Computed values

Q: What does DFT-PBEsol give for In2CoNiBi2 [#160] (+2.25% uniaxial deformation along [0001])?
A: The density of states within about 0.2 eV of the Fermi level is 0.706 states/eV per atom, the energy relative to the unstrained cell is 1.190 meV/atom and the uniaxial stress, positive in tension is 0.734 GPa.

Task: estimate the DFT (LDA) result for Ag [#63].
Answer: density of states within about 0.2 eV of the Fermi level 0.235 states/eV per atom, mean Fermi velocity 13.16 10⁵ m/s and energy relative to the fcc structure 124.2 meV/atom

Task: estimate the DFT-PBEsol result for ErGa3 [#221] (at a pressure of 5 GPa).
Answer: density of states within about 0.2 eV of the Fermi level 2.256 states/eV per atom, mean Fermi velocity 1.278 10⁵ m/s, spin polarisation near the Fermi level -86.87 % and largest spin moment on one atom 2.509 μB

Q: What does DFT-PBEsol give for CoNi3B2 [#42]?
A: The density of states within about 0.2 eV of the Fermi level is 0.732 states/eV per atom, the spin polarisation near the Fermi level is -15.37 % and the largest spin moment on one atom is 0.663 μB.

Q: What does DFT (LDA) give for LiCoGa2 [#225]?
A: The density of states within about 0.2 eV of the Fermi level is 0.492 states/eV per atom, the mean Fermi velocity is 5.990 10⁵ m/s, the shear modulus (Hill average) is 60.20 GPa, the Young's modulus (Hill average) is 156.4 GPa, the elastic constant C11 is 161.2 GPa and the elastic constant C12 is 114.4 GPa.

Q: What does BLYP give for PtCu5Al2 [R-3m] (at 6 GPa)?
A: The density of states within about 0.2 eV of the Fermi level is 0.251 states/eV per atom.

Task: estimate the DFT-PBEsol result for Ti2SiGe [#12] (+1.8% shear deformation between [001] and [010]).
Answer: density of states within about 0.2 eV of the Fermi level 0.585 states/eV per atom, mean Fermi velocity 3.689 10⁵ m/s, energy relative to the unstrained cell 0.654 meV/atom and shear stress 0.846 GPa

Q: What does LAK give for TlGaBi2 [P4/mmm] (-0.8% uniaxial strain along [100])?
A: The density of states within about 0.2 eV of the Fermi level is 0.480 states/eV per atom, the energy relative to the unstrained cell is 0.589 meV/atom and the uniaxial stress, positive in tension is -0.235 GPa.

Task: estimate the DFT-PBE result for AgIn [#12].
Answer: density of states within about 0.2 eV of the Fermi level 0.382 states/eV per atom, mean Fermi velocity 10.84 10⁵ m/s, Drude plasma energy (mean over directions) 8.880 eV and resistivity times mean free path, ρλ (mean over directions) 8.456 10⁻¹⁶ Ω m²

Q: What does DFT-PBEsol give for L12 Pd3Mn [Pm-3m]?
A: The density of states within about 0.2 eV of the Fermi level is 1.006 states/eV per atom, the mean Fermi velocity is 3.224 10⁵ m/s, the spin polarisation near the Fermi level is -1.51 % and the largest spin moment on one atom is 3.722 μB.
As measured, Pd3Mn (I4/mmm) has an ordered moment of 4 μB (for Mn, give or take 0.2, by neutron diffraction, on a polycrystal).

Q: What does LAK give for Al6SiGe [#187] (+3% strain along [1-100], no Poisson relaxation) (remark: doubtful: the k-mesh, or the interpolation on it, may be too coarse)?
A: The density of states within about 0.2 eV of the Fermi level is 0.425 states/eV per atom.

Task: estimate the rev-vdW-DF2 result for TiNb2N3 [I4/mmm] (on the lattice of HfNb2N3).
Answer: density of states within about 0.2 eV of the Fermi level 0.554 states/eV per atom